First-principles data

MgGeN2 (space group R-3m), +1% strain applied along the [11-20] axis by HSE06@PBE → calculated smallest direct gap 4.060 eV [experimental value: MgGeN2 (Pna21): band gap 4.28 eV (film, optical transmittance)]
NiBi2 intermetallic (space group C2/m), +0.8% strain applied along the [001] axis by r2SCAN → lowest optical phonon at the zone centre (negative if imaginary) 49.80 cm⁻¹
LaSr4 (space group R-3m) by AM05 → density of states within about 0.2 eV of the Fermi level 1.191 states/eV per atom
Ba6SrCa2Zn3 intermetallic (space group Cmm2), +3% isotropic strain within the (001) plane by HSE06 → volume 48 Å³ per atom
V2CSi (space group Pmn21), on the lattice of Mo2CSi by PBEsol → calculated band gap 0.0 eV
CuGePS (space group R3m), +2.25% shear, axes [1-100] and [11-20] by HISS → energy relative to the unstrained cell 1.605 meV/atom, shear stress 1.227 GPa
Pb3SeTe2 (space group Immm), constrained to the Ba3SeTe2 lattice by r2SCAN → lowest optical phonon at the zone centre (negative if imaginary) -83.73 cm⁻¹
molybdenum phosphide MoP (space group P-6m2), +4.5% shear, axes [0001] and [11-20] by TPSS → density of states within about 0.2 eV of the Fermi level 0.390 states/eV per atom, mean Fermi velocity 6.177 10⁵ m/s, Drude plasma energy (mean over directions) 5.442 eV, resistivity times mean free path, ρλ (mean over directions) 11.37 10⁻¹⁶ Ω m², energy relative to the unstrained cell 16.26 meV/atom, shear stress 8.048 GPa